DFT results

compound & symmetry & system & method & volume [Å3/atom] & measured \\
\hline
Ga6As5N & P31m & - & SOGGA & 20.1 & - \\
weberite-type La$_{3}$TaO$_{7}$ & - & -1% uniaxial strain along [010] & PET-MAD-S 1.6+D3(BJ) (machine-learned potential) & 14.7 & - \\
Cd$_{3}$SnSe$_{4}$ & I$\bar{4}$2m & - & PET-OMAD-S (machine-learned potential) & 30.3 & - \\
BaMgAu2Zn & I-4m2 & - & HSE & 24.4 & - \\
Zr$_{4}$Al$_{7}$B & P$\bar{6}$m2 & - & r²SCAN+D3(BJ)-ATM & 17.0 & - \\
clausthalite (lead monoselenide) & - & -1.2% uniaxial strain along [111] & r²SCAN & 29.4 & unstrained PbSe (Fm-3m): volume 28.67 Å³/atom (298 K, diffraction) \\
In$_{2}$GaAlP$_{4}$ & R3m & - & PBE0+SOC & 22.9 & - \\
PdAg$_{3}$Zn$_{4}$ & P4/mmm & - & r²SCAN+D3(BJ)-ATM+SOC & 14.9 & - \\
SnGe$_{3}$C$_{2}$ & P3m1 & - & HSE & 16.9 & - \\
Ta2S5 & Cmmm & - & HISS & 24.7 & - \\
MgCd$_{2}$HgSe$_{4}$ & I$\bar{4}$2m & +1.2% biaxial strain in the (001) plane & PET-MAD-S 1.6 (machine-learned potential) & 28.6 & - \\
NaYRuH$_{6}$ & F$\bar{4}$3m & -0.8% biaxial strain in the (111) plane & GGA-PBEsol & 9.2 & - \\
SrBiBS$_{4}$ & C2/m & - & LDA & 21.6 & - \\
Ni5SiAs & P4/mmm & +1% uniaxial strain along [001] & LDA & 11.2 & - \\
In$_{4}$BSb$_{5}$ & R3m & - & SevenNet-0 (machine-learned potential) & 32.6 & - \\
MgZnO2 & I41/amd & -0.75% biaxial strain in the (001) plane & r²SCAN & 9.4 & - \\